Computed values

formula; symmetry; case; theory; remark; ω_max(Γ) [cm⁻¹]; observed
Ge3Si11; R3m; -; PET-OMat-S (machine-learned potential); without LO-TO splitting; 490; -
zirconium triselenide; P2_1/m; -3% isotropic strain within the (001) plane; rVV10; without LO-TO splitting; 267; unstrained ZrSe3 (monoclinic quasi-1D ZrSe3, P21/m): highest zone-centre phonon = 300 cm⁻¹ (Raman scattering)
CdI2-type silicon disulfide; -; -; rev-vdW-DF2; without LO-TO splitting; 558; SiS2 (bulk chain structure of edge-sharing tetrahedra, Ibam): highest zone-centre phonon = 630 cm⁻¹ (Raman)
Fr2CuAgO4; Amm2; uniaxial strain ∥ [100]: +1%; HSE06; without LO-TO splitting; 648; -
CsRb2TcO4; I-4; -; HISS; without LO-TO splitting; 849; -
w-boron nitride; P6_3mc; +0.75% shear, axes [11-20] and [1-100]; PET-OMat-S (machine-learned potential); without LO-TO splitting; 1113; unstrained BN (hexagonal, AA' stacking, P63/mmc): highest zone-centre phonon = 1366 cm⁻¹ (Raman spectroscopy)
WMnAl; I4mm; -; r²SCAN; without LO-TO splitting; 363; -
In2ZrF6; P-3m1; -2.4% isotropic strain within the (0001) plane; r2SCAN+rVV10; without LO-TO splitting; 575; -
LiLa2NbO6; P2_1/c; -; PBEsol; without LO-TO splitting; 706; -
Ti2FeSn3; Cmmm; -; r²SCAN; "not the ground state; doubtful; without LO-TO splitting"; 286; -
lutetium oxyorthosilicate; I4_1/amd; -; r²SCAN; without LO-TO splitting; 932; -
Ti8PbGe3; Imm2; at 7.5 gigapascals; PET-MAD-S 1.6 (machine-learned potential); without LO-TO splitting; 329; -